{"compound": "orthorhombic Zr₃Co", "space_group": "Cmcm", "method": "GGA-PBEsol", "cell volume per atom [Å³ per atom]": 19.0, "experiment": "volume 19.83 Å³/atom (diffraction)"}
{"compound": "SiGe7N16", "space_group": "R-3", "method": "r²SCAN", "cell volume per atom [Å³ per atom]": 8.4}
{"compound": "RbAgHgTe2", "space_group": "C2/m", "method": "GGA-PBEsol", "cell volume per atom [Å³ per atom]": 33.8}
{"compound": "CaMg3O8", "space_group": "R-3", "method": "r²SCAN", "cell volume per atom [Å³ per atom]": 10.2}
{"compound": "orthorhombic AuSn", "space_group": "Pnma", "method": "PET-OMAD-S (machine-learned potential)", "cell volume per atom [Å³ per atom]": 21.4, "experiment": "AuSn (P63/mmc): volume 22.35 Å³/atom (diffraction)"}
{"compound": "rhombohedral InSnBr₃", "space_group": "R3̄", "method": "GGA-PBEsol", "cell volume per atom [Å³ per atom]": 37.0}
{"compound": "monoclinic Ti₂Nb₃N₅", "space_group": "C2/m", "method": "PET-MAD-S 1.6 (machine-learned potential)", "cell volume per atom [Å³ per atom]": 10.3}
{"compound": "Cu2PS4", "space_group": "I-42m", "method": "r2SCAN+D3(BJ)", "cell volume per atom [Å³ per atom]": 18.8}
{"compound": "orthorhombic Sn₄Cd₂Te₅S", "space_group": "Cmmm", "method": "r2SCAN+SOC", "cell volume per atom [Å³ per atom]": 30.2}
{"compound": "monoclinic In₂Ga₂P₃As", "space_group": "Cm", "method": "PET-OMat-S (machine-learned potential)", "cell volume per atom [Å³ per atom]": 24.4}
{"compound": "InZrF5", "space_group": "Cm", "method": "PET-MAD-S 1.6 (machine-learned potential)", "cell volume per atom [Å³ per atom]": 21.4}
{"compound": "orthorhombic WMoC₂", "space_group": "Imm2", "method": "r2SCAN+rVV10", "cell volume per atom [Å³ per atom]": 10.3}
{"compound": "orthorhombic Hf₃NiGe₂", "space_group": "Pnma", "method": "PET-OMat-S (machine-learned potential)", "cell volume per atom [Å³ per atom]": 17.9}
{"compound": "tetragonal Ba₂TeSe", "space_group": "P4/mmm", "method": "GGA-PBEsol", "cell volume per atom [Å³ per atom]": 33.5}
{"compound": "monoclinic Cs₄Rb₄ZnHgBi₄", "space_group": "C2/m", "method": "r2SCAN+SOC", "cell volume per atom [Å³ per atom]": 54.1}
{"compound": "Ta3Ir", "space_group": "Pm-3n", "method": "BEEF-vdW", "cell volume per atom [Å³ per atom]": 17.3}
{"compound": "Ti4Fe2Ir4Pd2ZnGa3", "space_group": "Fmm2", "method": "GGA-PBEsol", "cell volume per atom [Å³ per atom]": 13.7}
{"compound": "LiTl2TiCl6", "space_group": "P-3m1", "method": "r²SCAN", "cell volume per atom [Å³ per atom]": 25.4}
{"compound": "Co3OsGa", "space_group": "Cm", "method": "MACE-MPA-0 (machine-learned potential)", "cell volume per atom [Å³ per atom]": 12.0}
{"compound": "AgPdZnSi2", "space_group": "C2", "method": "GGA-PBEsol", "cell volume per atom [Å³ per atom]": 16.5}
{"compound": "monoclinic Ir₂CoGe₄", "space_group": "C2/m", "method": "GGA-PBEsol", "cell volume per atom [Å³ per atom]": 16.1}
{"compound": "Ag2Zn4AlGaSe8", "space_group": "Amm2", "method": "optPBE-vdW", "cell volume per atom [Å³ per atom]": 24.9}
{"compound": "orthorhombic MgCd₂STe₂", "space_group": "Imm2", "method": "PET-OMat-S+D3(BJ) (machine-learned potential)", "cell volume per atom [Å³ per atom]": 30.2}
{"compound": "CsMo3Te3", "space_group": "P63/m", "method": "r²SCAN", "cell volume per atom [Å³ per atom]": 30.5}
{"compound": "monoclinic Ti₂TaSi₄Ge₂", "space_group": "C2", "method": "GGA-PBEsol", "cell volume per atom [Å³ per atom]": 14.5}
{"compound": "monoclinic FrAlPo₂", "space_group": "C2/c", "method": "PET-MAD-S 1.6 (machine-learned potential)", "remark": "doubtful: it relaxed to a cell whose proportions differ from the given one's by over 8%", "cell volume per atom [Å³ per atom]": 46.8}
{"compound": "monoclinic WSe₃O₁₂", "space_group": "C2", "method": "MACE-MPA-0 (machine-learned potential)", "cell volume per atom [Å³ per atom]": 10.7}
{"compound": "hexagonal Ca₂Cu₃Al", "space_group": "P6₃/mmc", "method": "HSEsol", "cell volume per atom [Å³ per atom]": 18.2}
{"compound": "tetragonal RhCo₄Ga₅", "space_group": "P4/mmm", "method": "r²SCAN", "remark": "doubtful", "cell volume per atom [Å³ per atom]": 12.0}
{"compound": "orthorhombic CaPdZn₂Ge", "space_group": "Imm2", "method": "GGA-PBEsol", "cell volume per atom [Å³ per atom]": 18.2}
{"compound": "tetragonal Ta₃W₅", "space_group": "P4/mmm", "method": "EAM (force field)", "cell volume per atom [Å³ per atom]": 16.5}
{"compound": "chalcopyrite ZnSiP2", "space_group": "I-42d", "method": "r²SCAN", "cell volume per atom [Å³ per atom]": 18.9}